Computed values

compound & space group & case & expt. & functional & remark & result \\
\hline
wurtzite ZnO & - & -2.4% (0001) biaxial strain & ZnO (P63mc): highest zone-centre phonon = 552 cm⁻¹ (the silent B1 mode, at 10 K, by inelastic neutron scattering, on a single crystal) & DFT (PBEsol) & without LO-TO splitting & ω$_{max}$(Γ) 557 cm⁻¹ \\
orthorhombic Cu$_2$Pt & Immm, #71 & - & - & DFT (PBE) & - & DOS near E$_F$ (about ±0.2 eV) 0.397 states/eV per atom; average v$_F$ 6.690 10⁵ m/s \\